Computed values

We ran PET-MAD-S 1.6 (machine-learned potential) on PbSn₂SSe₂ [P3̄m1, No. 164] and found that its elastic constant C44 is 37.23 GPa, its Poisson's ratio (Hill average) is 0.287, its longitudinal speed of sound in a polycrystal is 3.589 km/s, its transverse speed of sound in a polycrystal is 1.962 km/s and its elastic Debye temperature is 216.5 K. When AgGaTe₂ [P4̄m2, No. 115] is calculated with PBEsol, the elastic constant C44 is 23.21 GPa, the Poisson's ratio (Hill average) is 0.353, the longitudinal speed of sound in a polycrystal is 3.419 km/s, the transverse speed of sound in a polycrystal is 1.631 km/s and the elastic Debye temperature is 175.9 K. As measured, AgGaTe2 (I-42d) has a longitudinal speed of sound of 2.99 km/s. As measured, AgGaTe2 (chalcopyrite, I-42d) has a Debye temperature of 212 K. We ran PET-OMat-S (machine-learned potential) on V₂CuAl [P4/mmm, No. 123] and found that its elastic constant C44 is 112.5 GPa and its Poisson's ratio (Hill average) is 0.298. We ran PET-OMat-S (machine-learned potential) on HgMg3Se3Te [P3m1] and found that its elastic constant C44 is 12.64 GPa, its Poisson's ratio (Hill average) is 0.350, its longitudinal speed of sound in a polycrystal is 3.607 km/s, its transverse speed of sound in a polycrystal is 1.733 km/s and its elastic Debye temperature is 188.0 K. When ZrNbMoIr [F4̄3m, No. 216] is calculated with PBEsol, the elastic constant C44 is 82.42 GPa, the Drude plasma energy (mean over directions) is 3.676 eV, the resistivity times mean free path, ρλ (mean over directions) is 19.77 10⁻¹⁶ Ω m², the Poisson's ratio (Hill average) is 0.307, the longitudinal speed of sound in a polycrystal is 5.537 km/s and the transverse speed of sound in a polycrystal is 2.921 km/s. When IrCu₈ [I4/mmm, No. 139] is calculated with PET-MAD-S 1.6 (machine-learned potential), the elastic constant C44 is 92.48 GPa, the Poisson's ratio (Hill average) is 0.335, the longitudinal speed of sound in a polycrystal is 4.619 km/s, the transverse speed of sound in a polycrystal is 2.301 km/s and the elastic Debye temperature is 337.2 K. We ran PBEsol on NbNiCuIn [F-43m] and found that its elastic constant C44 is 86.81 GPa, its Poisson's ratio (Hill average) is 0.359, its longitudinal speed of sound in a polycrystal is 5.095 km/s, its transverse speed of sound in a polycrystal is 2.392 km/s and its elastic Debye temperature is 327.8 K. We ran PBEsol on CuAu-type CuInS₂ and found that its elastic constant C44 is 35.73 GPa, its Poisson's ratio (Hill average) is 0.345, its longitudinal speed of sound in a polycrystal is 4.805 km/s, its transverse speed of sound in a polycrystal is 2.338 km/s and its elastic Debye temperature is 284.6 K. In the lab, CuInS2 (roquesite, I-42d) shows a Debye temperature of 273 K (extrapolated to 0 K).